[vdW-DF] trigonal Ti2HfN3(10-10) surface (space group P-3m1), 5.3-Å-thick slab: DOS near EF (about ±0.2 eV) = 0.492 states/eV per atom
[PBEsol] rhombohedral AlGaP2 (space group R3m), neutral Ga vacancy, periodic cell with 28 atoms (remark: doubtful: the moment doesn't fit the electron count, so bands are partly filled on this k-mesh): total magnetic moment per cell = 1.211 μ_B, max. atomic spin moment ms = 0.183 μ_B
[r2SCAN] rhombohedral AlGa2InO6 (space group R3), Cd incorporated on the Al sublattice, 1/4 substitution: total magnetic moment per cell = 0.999 μ_B, max. atomic spin moment ms = 0.128 μ_B
[PBE] monoclinic Ga4GeS8 (space group C2/m) (remark: doubtful): computed E_gap = 0.6 eV
[LDA] 3R-tantalum disulfide, 2D form, thickness of 2 layers: DOS near EF (about ±0.2 eV) = 0.746 states/eV per atom
[PBE] monoclinic Co8Si2VGe (space group Pm) (remark: doubtful: it includes the strain energy of another functional's geometry): ΔEf = -0.3 eV per atom
[r2SCAN] orthorhombic Al6P5As (space group Pmm2), neutral P vacancy (site 2 of 3), periodic cell with 24 atoms (remark: doubtful: the moment doesn't fit the electron count, so bands are partly filled on this k-mesh): total magnetic moment per cell = 0.889 μ_B, max. atomic spin moment ms = 0.077 μ_B
[HSE06@PBE] monoclinic ZrHfS4 (space group C2/m), 2D form, thickness of 2 layers: computed E_gap = 2.1 eV
[PBE+D3] zinc-blende InSb (space group F-43m), (110) surface, 11.7 Å film: valence band maximum below the vacuum level = 4.5 eV [expt.: ionisation energy = 4.77 eV (single crystal, (110) face, 300 K, p-type, 5e14 cm-3, photoelectric emission)]
[PET-OMAD-S (machine-learned potential)] trigonal AlSc5N6 (space group P31m): ΔEf = -1.8 eV per atom
[HSE06] monoclinic SnSi4C5 (space group Cm), neutral C-on-Si antisite defect (site 1 of 4), periodic cell with 30 atoms: computed largest eigenvalue gap in the neighborhood of the Fermi level = 1.760 eV, computed HOMO-LUMO gap = 1.760 eV
[HSE06] monoclinic AlInSb2 (space group Cm), neutral Sb vacancy (site 2 of 6), periodic cell with 36 atoms: total magnetic moment per cell = 1 μ_B, max. atomic spin moment ms = 0.051 μ_B
[PBE] eta-Sn4Au(001) surface (space group Ccce), 12.9-Å-thick slab: vacuum work function = 4.2 eV
[rigid-ion Morse (force field)] orthorhombic TiSnO4 (space group Pmmm): VRH shear modulus G = 121.8 GPa, Young's modulus (Voigt–Reuss–Hill average) = 308.5 GPa
[HSE06@PBE] hexagonal Ge3Si3N8 (space group P-6): computed largest eigenvalue gap in the neighborhood of the Fermi level = 4.744 eV, computed HOMO-LUMO gap = 4.744 eV
[r2SCAN] monoclinic hafnium silicate (space group P21): volume per atom = 20 Å³ per atom [expt.: HfSiO4 (I41/amd): volume = 10.73 Å³/atom (diffraction)]
[PBE] IrPdGe (space group P4/nmm), Ga substituting for Ge, 1 in 8: DOS near EF (about ±0.4 eV) = 0.717 states/eV per atom
[PBE] RuNiSnSi (space group Pmn21): a = 3.682 Å, unit-cell parameter b = 6.276 Å, lattice constant c = 5.525 Å, mass density = 7.975 g/cm^3, mean nearest-neighbor separation = 2.414 Å, minimum atomic pair distance r_min = 2.292 Å
[rev-vdW-DF2] CrNbSe4 (space group P2/m): ΔEf = -0.6 eV per atom
[PBEsol] trigonal AlInP2 (space group P3m1): volume per atom = 23 Å³ per atom
[PBEsol+D3(BJ)] cubic barium chloride(110) surface, 7.7-Å-thick slab: E_vac − E_CBM = 0.4 eV
[PET-OMAD-S (machine-learned potential)] orthorhombic nickel germanide(001) surface (space group Pnma), 5.7-Å-thick slab: surface formation energy = 1.4 J/m^2
[PET-MAD-S 1.6 (machine-learned potential)] trigonal In3AlN4 (space group P3m1) (remark: doubtful: the cell and its end members may not have kept one structure): alloy formation enthalpy from the P63mc parent compounds AlN and InN = 91.34 meV/atom
[HSE06@PBE] tetragonal hafnium oxide(101) surface (space group P42/nmc), 11.7-Å-thick slab: computed E_gap = 6.1 eV [expt.: bulk HfO2 (amorphous): band gap = 5.7 eV (electron energy loss spectroscopy)]